Q: What does HSE06 hybrid DFT give for SrAs2Se3S (space group P1) (P1 order with 54% unlike pairs)?
A: The average volume per atom is 29.2 Å³/atom.

Task: estimate the r2SCAN meta-GGA result for NbZnCd2In3 (space group C2/m).
Answer: crystal density 7.898 g/cc, average nearest-neighbor distance ⟨dNN⟩ 2.963 angstrom, lattice parameter a 10.22 angstrom, lattice constant b 6.010 angstrom, length of lattice vector c 6.013 angstrom and angle β between the conventional lattice vectors a and c 124.0 °

Q: What does vdW-DF-cx give for In2Sn (space group Fm-3m) (remark: doubtful: differences from other cells or methods may come from unequal k-meshes, smearings or other settings)?
A: The lowest zone-center optical phonon frequency (negative if imaginary) is 93.47 1/cm.

Task: estimate the DFT-LDA result for Ta₂Ir₅Co (space group Amm2) (+1% biaxial strain in the (001) plane, other dimensions held).
Answer: density of electronic states g(E) within roughly 0.2 eV on either side of the Fermi level 0.502 states/eV per atom

Task: estimate the HSE06 hybrid DFT result for SrSiCl₆ (space group Fm3̄m) (on the lattice of BaSiCl6).
Answer: average nearest-neighbor distance ⟨dNN⟩ 2.330 angstrom and ⟨dNN⟩ (Sr site, 6-fold coordination) 3.023 angstrom

Task: estimate the GGA-PBEsol result for K2Al2Se3S (space group Pm).
Answer: crystal density 2.650 g/cc, average nearest-neighbor distance ⟨dNN⟩ 2.565 angstrom, lattice parameter a 6.782 angstrom, lattice constant b 5.943 angstrom, length of lattice vector c 7.071 angstrom and angle β between the conventional lattice vectors a and c 118.1 °

Task: estimate the PET-OMat-S (machine-learned potential) result for Rh₆Pt (space group C2/m) (-0.8% uniaxial strain along [010]).
Answer: average volume per atom 14.2 Å³/atom

Task: estimate the PET-OMat-S (machine-learned potential) result for TaNbO₅ (space group Pm).
Answer: average volume per atom 14.3 Å³/atom

Q: What does PBEsol+DMFT give for CoPt₆Cu₅ (space group Immm)?
A: The largest persistent d-electron local moment in the paramagnet is 1.782 μB and the largest unscreened (instantaneous) d-shell local moment is 1.987 μB.

Q: What does GGA-PBEsol give for α-boron (+1.6% biaxial strain in the (11-20) plane)?
A: The average volume per atom is 7.3 Å³/atom.
Measurements on unstrained B (R-3m) find a volume of 7.32 Å³/atom (diffraction).

Q: What does HSE06 hybrid DFT give for Li2PtCl6 (space group Fm-3m)?
A: The crystal density is 3.224 g/cc, the average nearest-neighbor distance ⟨dNN⟩ is 2.541 angstrom, the lattice parameter a is 9.541 angstrom and the mean first-shell distance ⟨R⟩ for the Cl site is 2.302 angstrom.

Q: What does GGA-PBEsol give for Ag₂CoSnS₄ (space group I4̄) (+0.5% biaxial strain in the (001) plane)?
A: The net magnetization is 0.00 Bohr magnetons per atom.

Q: What does r2SCAN meta-GGA give for Y₄SnSbS₂ (space group P2/m) (-0.8% biaxial strain in the (010) plane)?
A: The lattice parameter a is 7.150 angstrom, the lattice constant b is 4.192 angstrom, the length of lattice vector c is 7.177 angstrom, the crystal density is 5.406 g/cc, the average nearest-neighbor distance ⟨dNN⟩ is 2.892 angstrom and the shortest S–neighbor distance in the first coordination shell is 2.846 angstrom.

Task: estimate the PET-MAD-S 1.6+D3(BJ) (machine-learned potential) result for TiSSe (space group I2₁2₁2₁).
Answer: average volume per atom 26.3 Å³/atom

Task: estimate the HSE06 hybrid DFT result for ordered Al₂Sn₀.₅Ge₀.₅Te (space group I4̄) (+2.4% uniaxial strain along [110]).
Answer: theoretical direct band gap 1.376 eV, mh* (harmonic average over directions) 0.226 m₀, total energy per atom referenced to zero strain 3.866 meV/atom and σ_uniaxial (tensile > 0) 1.778 GPa

Q: What does BLYP give for A15 V₃Au (-2% uniaxial strain along [110])?
A: The theoretical band gap is 0.00 eV.
Experimentally, unstrained V3Au (A15, Pm-3n) has a band gap of 0 eV (a metal, no gap).

Task: estimate the r2SCAN meta-GGA result for TiMnCo₄ (space group F4̄3m) (+3% biaxial strain in the (001) plane) (remark: doubtful).
Answer: density of electronic states g(E) within roughly 0.2 eV on either side of the Fermi level 0.913 states/eV per atom, spin polarisation near the Fermi level -52.86 % and maximum spin magnetic moment on a single atom 3.586 μB

Task: estimate the GGA-PBEsol result for Ti₂PtNiSi₂ (space group R3m).
Answer: theoretical band gap 0.90 eV

Task: estimate the r2SCAN+rVV10 result for WSe2 (space group P-6m2) (+3.6% shear strain between [11-20] and [1-100]).
Answer: mh* (harmonic average over directions) 0.917 m₀, total energy per atom referenced to zero strain 6.684 meV/atom and shear stress 2.778 GPa
In experiments on WSe2 (monolayer, P63/mmc), the hole mass is 0.45 m_e (monolayer, temperature dependence of Shubnikov-de Haas oscillation amplitude).

Task: estimate the PBEsol+D3(BJ) result for C12H8AgN5O3 (space group C2).
Answer: theoretical direct band gap 1.505 eV

Task: estimate the MACE-MPA-0 (machine-learned potential) result for MgZr₃N₄ (space group I4/mmm).
Answer: lowest zone-center optical phonon frequency (negative if imaginary) 143.6 1/cm

Q: What does SevenNet-l3i5 (machine-learned potential) give for UWN4 (space group P4/mmm) (+1% biaxial strain in the (001) plane)?
A: The average volume per atom is 11.2 Å³/atom.

Task: estimate the SevenNet-l3i5 (machine-learned potential) result for MoRu₅ (space group Cmmm).
Answer: bulk modulus K 319 GPa

Q: What does r2SCAN meta-GGA give for ordered Sc₀.₆In₀.₄N (space group Immm) (+3% biaxial strain in the (100) plane)?
A: The average volume per atom is 12.5 Å³/atom.